crystal, space group, case, method, remark, result, experiment
ZrGeSb, P4/nmm, +4.5% [100]/[001] shear strain, PET-MAD-S 1.6 (machine-learned potential), -, strain energy 11.15 meV per atom; σ_shear 3.543 GPa, -
VO2, Pnma, +1.8% [100]/[001] shear strain, PBEsol, -, largest local magnetic moment (spin contribution) 1.029 Bohr magnetons; strain energy 0.446 meV per atom; σ_shear 0.517 GPa, -
ordered In0.75Ga0.25Se, P3m1, -, PBE+D3(BJ), -, V/N 28.2 Å3/atom, -
In2GaAlO6, Cm, under uniaxial strain of -0.8% in the [010] direction, PBE, -, V/N 12.2 Å3/atom, -
ZrP2S6, Fdd2, "+2.4% biaxial strain in the (100) plane, other dimensions held", HSE06@PBE, -, theoretical VBM–CBM gap 3.12 eV, -
Cs2SnGeBr6, P4/mmm, +0.75% [100]/[001] shear strain, MACE-MPA-0 (machine-learned potential), -, strain energy 0.051 meV per atom; σ_shear 0.058 GPa, -
SnPBr, P3m1, -, r2SCAN, -, theoretical direct band gap 1.363 eV, -
3R-WSe2, R3m, -, rVV10, -, V/N 21.4 Å3/atom, WSe2 (P63/mmc): volume 20.15 Å³/atom (diffraction)
tetragonal NbRu, -, -, PBE, -, V/N 16.0 Å3/atom, volume 15.88 Å³/atom (diffraction)
B2TaNbO8, I-4m2, under uniaxial strain of -1% in the [110] direction, PBEsol, doubtful: the result may have an error that comes from the set-up or the analysis, me* 3.07 m_e, -
ordered HfS0.25Se1.75, -, two-dimensional (2D) nanosheet, PBE, -, E_vac − E_CBM 4.97 eV, -
Li6FeB4O10, P-1, -, r2SCAN, -, largest local magnetic moment (spin contribution) 3.650 Bohr magnetons, -